According to HSEsol, Rh2S3 in R-3c has a theoretical band gap of 1.2 eV. In experiments on Rh2S3 (Pbcn), the band gap is 0.8 eV (300 K, thermal activation).
At the r²SCAN level, tetragonal Co<sub>3</sub>VN in P4/mmm shows a theoretical band gap of 0.0 eV.
According to HSE06@PBE, orthorhombic CsO<sub>3</sub>Cl in Pmn2<sub>1</sub> has a theoretical band gap of 7.0 eV.
According to PBE, α-Ti (0001) (11.6 Å thick layer) has a theoretical band gap of 0.0 eV. Experimentally, bulk Ti (P63/mmc) has a band gap of 0 eV (a metal, no gap).
At the PBE level, cubic MnGe (001) in P2<sub>1</sub>3 (9.5 Å thick layer) shows a theoretical band gap of 0.0 eV. In the lab, bulk MnGe (P213) shows a band gap of 0 eV (a metal, no gap).
At the HSE06@PBE level, a 2D sheet of monoclinic GaIn<sub>3</sub>Se<sub>4</sub> in Cm (1L nanosheet) shows a theoretical band gap of 2.3 eV.
At the r²SCAN level, monoclinic Fe<sub>6</sub>Mn (001) in C2/m (11.3 Å thick layer) shows a theoretical band gap of 0.0 eV.
According to r²SCAN, Ti3CN2 in C2/m has a theoretical band gap of 0.0 eV.
According to HSE06@PBE, orthorhombic Zn<sub>3</sub>S<sub>2</sub>Se in Imm2 has a theoretical band gap of 2.9 eV.
According to r2SCAN+rVV10, orthorhombic MoWSi<sub>4</sub> (010) in Cmmm (3.9 Å thick layer) has a theoretical band gap of 0.0 eV.
According to GFN1-xTB (tight binding), SnGeCSi5 in Amm2 (remark: doubtful: it relaxed to a cell whose proportions differ from the given one's by over 8%) has a theoretical band gap of 0.0 eV.
According to HSE06@PBE, triclinic ZnMgCdO<sub>3</sub> in P1 has a theoretical band gap of 2.6 eV.
According to PBE0@PBE, a (100) slab of GeSiN<sub>2</sub>O (≈10-Å-thick layer with the outermost N substituted by As, indices in the ordered crystal's lattice basis) has a theoretical band gap of 3.1 eV.
At the HSE06@PBE level, LiSbSe2 in Cm (remark: doubtful: the step to a band edge, which was taken from another method's bands, may not hold here) shows a theoretical band gap of 0.4 eV.
According to HSE06, α-Ge (111) (6.7 Å film with H-terminated surfaces) has a theoretical band gap of 1.3 eV.
At the PBE level, rhombohedral Ge<sub>3</sub>Sn<sub>3</sub>N<sub>8</sub> in R-3m shows a theoretical band gap of 0.7 eV.
According to LDA, trigonal Ga<sub>3</sub>P<sub>2</sub>As (11-20) in P3m1 (3.9 Å thick layer) has a theoretical band gap of 1.6 eV.
At the PBE level, a (001) film of Mg2Zn (about 10 Å thick ({0001} on the underlying hexagonal axes)) shows a theoretical band gap of 0.0 eV.
According to PBE, tetragonal Pd<sub>2</sub>SrGe<sub>2</sub> in I4/mmm has a theoretical band gap of 0.0 eV. As measured, it has a band gap of 0 eV (a metal, no gap).
According to HSE06@PBE, a 2D sheet of hexagonal BN in P-6m2 (3-layer-thick film) has a theoretical band gap of 5.8 eV. When BN (P-6m2) is measured, the optical gap is 6.1 eV (film, 1 layer, 10 K, deep-UV reflectance and photoluminescence).
According to RPBE, monoclinic wolframite NbScO<sub>4</sub> has a theoretical band gap of 3.3 eV. When it is measured, the band gap is 4.8 eV (monoclinic wolframite-type, powder, UV-vis diffuse reflectance).
According to r²SCAN, bcc Fe (001) (17.0 Å thick layer) has a theoretical band gap of 0.0 eV. In experiments on bulk Fe (Im-3m), the band gap is 0 eV (a metal, no gap).
According to PBEsol, vacancy-ordered double perovskite SnRb<sub>2</sub>Br<sub>6</sub> in Fm-3m has a theoretical band gap of 1.2 eV.
According to LDA, trigonal TaSiC<sub>2</sub> (11-20) in P3m1 (8.0 Å thick layer) has a theoretical band gap of 0.0 eV.